HSE gives manganese thiochromite [No. 186] a volume of 18.3 Å³/atom. Experiment gives MnCr2S4 (Fd-3m) a volume of 18.45 Å³/atom (diffraction).
r²SCAN predicts that europium(II) tetraborate [No. 1] has a ΔEf of -2.72 eV/atom.